Simulation summary

According to a Pourbaix diagram (r²SCAN, with tabulated energies of ions and oxides), AlNb3C in Cmcm, orthorhombic (pH: 7) has a driving force to decompose in water at pH 7 and 1.23 V of 7.52 eV per atom, a share of its atoms other than O and H that dissolve or leave as gas at pH 7 and 1.23 V of 20 % and a volume of the solids with oxygen that it turns into at pH 7 and 1.23 V, over its own of 2.1.
At the r²SCAN level, Zr3ON in C2/m, monoclinic shows a shear modulus of 67 GPa and a Young's modulus of 180 GPa.
According to r²SCAN+rVV10, the (100) surface of YCuTe2 in P2/m has an ionization energy of 5.0 eV.
At the GGA-PBEsol level, CrSc7B16 in P6/mmm, hexagonal shows an energy of formation of -0.8 eV/atom.
At the r²SCANh level, Au3RbSe2 in P-3m1, trigonal shows a theoretical least direct gap of 2.75 eV, a theoretical band gap with spin-orbit coupling of 2.11 eV, a density of 7.74 g/cm³ and an energy above competing phases of -39 meV/atom.
According to r²SCAN, Ni5Cr3 in Cmmm, orthorhombic has a density of 8.22 g/cm³, an energy above competing phases of 34 meV/atom, a cohesive energy of 4.16 eV/atom and a states at Fermi level of 0.93 per eV per atom.
At the r²SCAN level, Au16Y15Sr in Fm-3m, cubic shows a net moment of 0.0 μB/atom.
According to r²SCAN, Pt3Rh2 in I4/mmm, tetragonal has a largest atomic moment of 0.74 μB, a magnetisation of 0.00 T, a size of the spin polarisation at Fermi level of 0.00 % and a lead of parallel spins over the best other order of -8 meV per magnetic atom.
At the r²SCAN+rVV10 level, Bi3In3La2 in Pmmm, orthorhombic shows an elongation of the equilibrium shape of 1.03, a flatness of the equilibrium shape of 1.074, a mean surface energy of the equilibrium shape of 0.70 J/m², a formation energy of a 5 nm particle of -0.476 eV per atom and a sphericity of the equilibrium shape of 0.94.
According to r²SCAN, Cs2Pd3Se4 in Fmmm has a bulk modulus of 21 GPa.
At the r²SCAN+rVV10 level, Ag2CdSiTe4 in I-4 shows a density of 5.79 g/cm³, an energy above competing phases of 5 meV/atom and a cohesive energy of 2.98 eV/atom.
According to HSE06+D3, InSb2S4I in C2/m, monoclinic has a volume of 23 Å³/atom.
At the r²SCAN level, an AuYTe2(102) slab in P-421m, tetragonal shows a surface energy of 0.4 J/m2.
According to r²SCAN+rVV10, a Ga4Bi2S9(101) slab in P21/m, monoclinic has an ionization energy of 5.4 eV.
According to r²SCAN+rVV10, a Bi2AsS(0001) slab in R-3m, rhombohedral has a work function of 4.7 eV.
According to rev-vdW-DF2, Ga8Ge3SbBr32 in C2/m, monoclinic has a volume of 33 Å³/atom.
According to HSE, InMg2AgS4 in Cm, monoclinic has a theoretical least direct gap of 1.74 eV.
At the LAK level, FeTe2 in Pnnm shows a largest atomic moment of 3.39 μB, a magnetisation of 0.00 T, a size of the spin polarisation at Fermi level of 0.00 % and a lead of parallel spins over the best other order of -159 meV per magnetic atom.
At the r²SCAN level, the (021) surface of Ca2Rh3Si5 in C2/c shows a work function of 3.0 eV.
According to r²SCAN, an InAuNi(011) slab in Imma, orthorhombic (remark: on (011), O next to In, H to Au and Ni) has an energy of H2O's fragments side by side in r2SCAN of -0.25 eV.
At the r²SCAN level, a Ni12La2P7(12-31) slab in P-6, hexagonal (no spin) shows a surface energy of 1.2 J/m2.
According to HSE, Na3BN2 in P21/c, monoclinic has a theoretical least direct gap of 3.08 eV.
According to PBE0, SnCaBa4Si8B4O28 in Fmm2, orthorhombic has a theoretical least direct gap of 5.41 eV, a density of 3.78 g/cm³ and an energy above competing phases of 22 meV/atom.
At the HSE level, SnMg3Na2S6 in C2/m, monoclinic shows an energy of formation of -1.2 eV/atom.
According to DFT-LDA, Ta5Ge3B in P63/mcm, hexagonal has a shear modulus of 130 GPa and a Young's modulus of 329 GPa.
According to HSE, ordered In0.5Al0.5N in Pna21, orthorhombic has a theoretical band gap of 2.8 eV. In experiments on In0.5Al0.5N (alloy, wurtzite, P63mc), the optical gap is 2.56 eV (film, sputtered on sapphire, degenerate n-type 10^20-10^21 cm-3, Burstein-Moss shifted).
At the HSE06+D3 level, wurtzite CdSe in P63mc shows a theoretical band gap of 1.6 eV. When CdSe (P63mc) is measured, the band gap is 1.8 eV (hexagonal).
At the r²SCAN level, Pd2EuSi2 in I4/mmm, tetragonal shows a bulk modulus of 115 GPa.
According to r²SCAN, NbTi5C3 in C2/m, monoclinic has a net moment of 0.0 μB/atom.
According to r²SCAN, a Hg3LaCa2(010) slab in Cmmm, orthorhombic has an adsorption energy of whole NH3 in r2SCAN of -0.78 eV.
According to r²SCAN, olivine-type Mg2SiS4 has a bulk modulus of 60 GPa.
According to HSE, icosahedral boron arsenide (B6As) (remark: with a line 82% as strong at 996 cm⁻¹) has a strongest Raman line above 50 cm⁻¹ in HSE06 of 315 cm⁻¹.